## γ-SeO2 (space group Pmc21)
r²SCAN+D3(BJ) results
lattice parameter a: 5.083 Å
unit cell dimension b: 4.496 Å
c lattice constant: 14.68 Å
ρ$_{calc}$: 4.395 g cm⁻³
mean nearest-neighbor separation: 1.691 Å
minimum first-shell distance around O: 1.631 Å
expt.: SeO2 (selenolite, tetragonal, P42/mbc): density 4.161 g/cm³ (299 K, X-ray diffraction)

## Mo4Cr3WMn4Al4 (space group P-43m)
GGA-PBEsol results
lattice parameter a: 5.944 Å
ρ$_{calc}$: 8.313 g cm⁻³
mean nearest-neighbor separation: 2.553 Å

## C10H10O4S2 (space group P-1), at 4 GPa
HSE06+D3 results
lattice parameter a: 5.055 Å
unit cell dimension b: 6.532 Å
c lattice constant: 7.045 Å
ρ$_{calc}$: 1.948 g cm⁻³
mean nearest-neighbor separation: 1.171 Å
minimum first-shell distance around H: 1.022 Å
expt.: C10H10O4S2 (P-1): a = 5.563, b = 6.931, c = 7.617 Å (single crystal, 296 K, single-crystal X-ray diffraction, on the paper's own axes)

## ScCoTiSi2 (space group C2/m)
r²SCAN results
lattice parameter a: 9.526 Å
unit cell dimension b: 3.889 Å
c lattice constant: 9.189 Å
ρ$_{calc}$: 4.662 g cm⁻³
mean nearest-neighbor separation: 2.411 Å
conventional unit-cell parameter β: 119.5 °